First-principles data

r2SCAN run on Li₂Mn₂OS₂ [Cmce, No. 64] finished: ΔEf = -1.44 eV atom⁻¹
r2SCAN run on Fe₂CoH [Immm, No. 71] finished: calculated density = 7.73 g/cc, energy above the lowest-energy combination of other phases = 149 meV atom⁻¹, cohesive energy = 4.07 eV atom⁻¹, DOS(EF) = 0.46 per eV per atom
r2SCAN run on La₃Zn [Pm-3m, No. 221] finished: shear modulus of elasticity = 19 GPa, elastic modulus (E) = 50 GPa
r²SCAN+rVV10 run on AgSbTe [Pnma] finished: calculated density = 6.07 g/cc, energy above the lowest-energy combination of other phases = 64 meV atom⁻¹, cohesive energy = 2.84 eV atom⁻¹, DOS(EF) = 0.08 per eV per atom
r²SCAN linear response, mean field run on Cu3Au-type MnNi₃, transition: Curie finished: TC^MFA (linear response) = 1801 K
GW (G0W0 from r²SCAN) run on CsAlSeI₂ [Immm, No. 71], start: r²SCAN finished: calculated band-gap energy = 5.10 eV
r2SCAN run on K₂OsO₂Cl₄ [I4/mmm, No. 139] finished: magnetization M = 0.00 Bohr magnetons per atom
PBE run on Na₃Cr₄O₈ [R3m, No. 160] finished: max. atomic moment = 2.26 μB, net magnetization = 0.00 T, energy of the lowest non-ferromagnetic order relative to the ferromagnetic state = -2 meV per magnetic atom
r2SCAN run on Na₃(BF₄)F₂ [C2/m, No. 12] finished: calculated density = 2.53 g/cc, energy above the lowest-energy combination of other phases = 111 meV atom⁻¹, cohesive energy = 4.45 eV atom⁻¹
r2SCAN run on GdCrNiB₆ [Imm2, No. 44] finished: max. atomic moment = 6.97 μB, net magnetization = 0.84 T, abs((N_↑ − N_↓)/(N_↑ + N_↓)) at EF = 62 %
r2SCAN run on beryllium fluoride [P4₁22, No. 91] finished: cell volume per atom = 12.7 Å^3/atom [measured: BeF2 (P6222): volume 12.43 Å³/atom (diffraction)]
r²SCAN+rVV10 run on Fe₂GeSe₄ [Pma2, No. 28] finished: max. atomic moment = 3.01 μB, net magnetization = 0.00 T
r2SCAN run on LaMgGa [P-62m, No. 189] finished: calculated density = 5.03 g/cc, energy above the lowest-energy combination of other phases = -45 meV atom⁻¹, cohesive energy = 3.38 eV atom⁻¹, DOS(EF) = 0.15 per eV per atom
r2SCAN run on Gd₂AlGe₂H [P4/mbm, No. 127] finished: calculated density = 7.46 g/cc, cohesive energy = 4.24 eV atom⁻¹, DOS(EF) = 0.302 per eV per atom
r²SCAN+rVV10 run on RuV₂Cl₆ [R-3, No. 148] finished: max. atomic moment = 2.42 μB, net magnetization = 0.00 T, energy of the lowest non-ferromagnetic order relative to the ferromagnetic state = -42 meV per magnetic atom
PBE run on NpCuPO [P4/nmm] finished: calculated density = 9.88 g/cc, energy above the lowest-energy combination of other phases = -33 meV atom⁻¹, cohesive energy = 5.35 eV atom⁻¹, DOS(EF) = 1.33 per eV per atom